We ran r2SCAN+D3(BJ)-ATM on ZnSc2SeS3 in Cm and found that its average electron effective mass is 1.63 m₀.
When AgAu<sub>2</sub>Al in Cm, no. 8 is calculated with DFT (LDA) (remark: doubtful: it includes the strain energy of another functional's geometry), the ΔH<sub>f</sub> is -0.24 eV/atom.
When ScCu<sub>2</sub>NiB in P4/mmm, no. 123 is calculated with HSEsol, the density of states within about 0.2 eV of the Fermi energy is 0.325 states/eV per atom.
When Al<sub>2</sub>ZrO<sub>5</sub> in Cmcm, no. 63 (biaxially strained by +0.5% in the (001) plane) is calculated with OFR2, the energy relative to the unstrained structure is 0.469 meV/atom and the average in-plane stress (tensile positive) is 1.504 GPa.
When M-type LuTaO4 in C2/c is calculated with r2SCAN50+SOC, the calculated energy band gap is 9.16 eV.
We ran DFT (PBEsol) on K<sub>2</sub>TeI<sub>6</sub> (potassium hexaiodotellurate) in Fm-3m, no. 225 (remark: without LO-TO splitting) and found that its highest optical phonon frequency at Γ is 166 cm⁻¹.
When ZrRh<sub>2</sub>Ag in P4/mmm, no. 123 is calculated with rev-vdW-DF2, the ΔH<sub>f</sub> is -0.46 eV/atom.
We ran GW (G0W0 from HSE06) on Rb2NaScCl6 in Fm-3m (on the lattice of Rb2NaAlCl6) and found that its calculated energy band gap is 7.81 eV.
When Rb<sub>2</sub>K<sub>3</sub>LiO<sub>2</sub>Te in Pmm2, no. 25 is calculated with hybrid DFT (HSE06) (remark: doubtful), the harmonic average of the effective mass of holes over crystal directions is 2.467 m₀.
We ran SG4 on BaCaIr<sub>2</sub>Ge<sub>6</sub> in Amm2, no. 38 (at 6 gigapascals) and found that its density of states within about 0.2 eV of the Fermi energy is 0.352 states/eV per atom.
When Hg<sub>3</sub>Sb<sub>2</sub>Br<sub>2</sub> in P-1, no. 2 is calculated with DFT (LDA), the ΔH<sub>f</sub> is -0.31 eV/atom.
When Na<sub>2</sub>CdSTe in P3m1, no. 156 ([1-100]–[0001] shear strain: +1.12%) is calculated with hybrid DFT (HSE06), the calculated energy band gap is 2.18 eV.
As measured, NaPN2 (I-42d) has a volume of 10.78 Å³/atom (diffraction). When NaPN<sub>2</sub> in Fd-3m, no. 227 is calculated with DFT (r2SCAN), the mean atomic volume is 12.4 Å³/atom.
We ran r2SCAN+SOC on CaMn<sub>2</sub>As<sub>2</sub> in P-3m1, no. 164 (remark: not the ground state) and found that its density of states within about 0.2 eV of the Fermi energy is 0.294 states/eV per atom, its maximum site-projected spin moment is 4.364 μ_B and its largest magnitude of the atomic orbital moment μ<sub>L</sub> is 0.006 μ_B.
We ran DFT (PBEsol) on Ca<sub>2</sub>ThTe<sub>3</sub>S in Amm2, no. 38 and found that its average electron effective mass is 0.48 m₀.
We ran AM05 on LaHf<sub>2</sub>Cu<sub>3</sub>In<sub>6</sub> in C2/m, no. 12 (remark: doubtful: it includes the strain energy of another functional's geometry) and found that its ΔH<sub>f</sub> is -0.13 eV/atom.
We ran WC on NiCuSb<sub>2</sub> in P-3m1, no. 164 and found that its density of states within about 0.2 eV of the Fermi energy is 0.380 states/eV per atom and its Fermi velocity averaged over the Fermi surface is 7.226 10⁵ m/s.
We ran DFT (r2SCAN) on TaNbTiSi<sub>6</sub> in P2, no. 3 and found that its density of states within about 0.2 eV of the Fermi energy is 0.235 states/eV per atom.
When BaRh2GeAs in I4mm (-1.5% biaxial strain in the (001) plane) is calculated with DFT (r2SCAN), the lowest zone-centre optic mode frequency (negative when imaginary) is 80.15 cm⁻¹.
We ran SevenNet-0 (machine-learned potential) on NbRu<sub>7</sub> in P-6m2, no. 187 and found that its ΔH<sub>f</sub> is 0.01 eV/atom.
We ran rSCAN on ZrHfN2 in Pmmn (on the lattice of ZrTiN2) and found that its density of states within about 0.2 eV of the Fermi energy is 0.275 states/eV per atom.
When Sc<sub>4</sub>HfZrN<sub>4</sub> in C2/m, no. 12 is calculated with PET-OMat-S (machine-learned potential), the transverse elastic wave velocity in the polycrystal is 3.964 km s⁻¹ and the Debye temperature from elastic constants is 540.1 K.
When LaPt<sub>2</sub>Ag<sub>2</sub> in Fmmm, no. 69 is calculated with PET-MAD-S 1.6 (machine-learned potential), the mean atomic volume is 20.9 Å³/atom.
We ran DFT (r2SCAN) on MgCd2ZnSO3 in Pm (+1.6% uniaxial strain along [010], other dimensions held) and found that its energy relative to the unstrained structure is 1.729 meV/atom and its stress along the uniaxial loading direction (positive for tension) is 2.174 GPa.